Calculated properties

Compound  Symmetry  System  experiment  Theory  Remark  Result
SrCl2  -  slab model of the (010) surface, ca. 13 Å thick, outermost chlorine exchanged for bromine  -  PBEsol  -  electron affinity χ 2.7 eV
Si2GeSn  R3m  (11-20) surface, 10.2 Å film, hydrogen-capped  -  PBEsol  -  electron affinity χ 3.6 eV
Sn2SSe  R-3m  (11-20) surface, 8.3 Å film  -  r2SCAN  -  computed energy gap 0.9 eV
Sc5MnAl2C2  I4/mmm  -  -  MACE-MPA-0 (machine-learned potential)  -  mean atomic volume 17 Å³/atom
orthorhombic NbTi7Si8  Pmmm, no. 47  Hf-on-Ti substitution (Hf_Ti) (site 2 of 5), 1 out of 14  -  PBE  -  density of states N(E) averaged over approximately EF ± 0.4 eV 0.624 states/eV per atom
ferroelectric LiNbO3(11-20) surface  R3c, no. 161  slab thickness = 5.1 Å  bulk LiNbO3 (R3c): smallest direct gap 3.8 eV (single crystal, optical absorption)  optB86b-vdW  -  computed Eg (direct) 3.553 eV
TaSi4C5  Imm2  P substituting for Si (site 2 of 2), 25% P  -  r2SCAN+SOC  -  density of states N(E) averaged over approximately EF ± 0.4 eV 0.208 states/eV per atom
Nb2Si3C5  Cm  neutral Si vacancy (site 1 of 2), 30-atom cell, from the pure elements  -  PBEsol  -  ΔEf 3.3 eV
hexagonal PtSn  -  neutral Pt vacancy (V_Pt), cell size N_atoms = 32  -  PBEsol  -  density of states N(E) averaged over approximately EF ± 0.4 eV 0.382 states/eV per atom
Hf4P2SeS3Cl2  -  two-dimensional structure  -  r2SCAN+rVV10  doubtful: it includes the strain energy of another functional's geometry  enthalpy of mixing from the two-dimensional end members Hf2PS2Cl and Hf2PSe2Cl of the same structure type 3.105 meV atom⁻¹
monoclinic TiSn2S6  C2/m, no. 12  two-dimensional structure, 1L  -  LDA  -  electron affinity χ 6.1 eV
rhombohedral CdZnSeTe(11-20) surface  R3m, no. 160  slab thickness = 6.6 Å  -  PBE  -  surface energy σ 0.3 J m-2
hexagonal CsRbZn2Br6  P-6m2, no. 187  -  -  PBE  -  mean atomic volume 33 Å³/atom
monoclinic SnGeBi4Se8  Cm, no. 8  -  -  MACE-MPA-0+D3(BJ) (machine-learned potential)  -  formation energy from the elements -0.4 eV per atom
cubic Li4Zn4AsP3  P-43m, no. 215  -  -  PBE  -  B0 61 GPa
rammelsbergite (NiAs2)  Pnnm, no. 58  -  a = 4.758, b = 5.795, c = 3.544 Å (on the paper's own axes), density 7.088 g/cm³ (marcasite, 298 K)  PBEsol  -  unit-cell edge length a 4.729 Å; lattice parameter b 5.753 Å; cell length c 3.526 Å; ρ 7.219 g/cc; mean nearest-neighbour (NN) spacing 2.329 Å; minimum nearest-neighbour distance 2.329 Å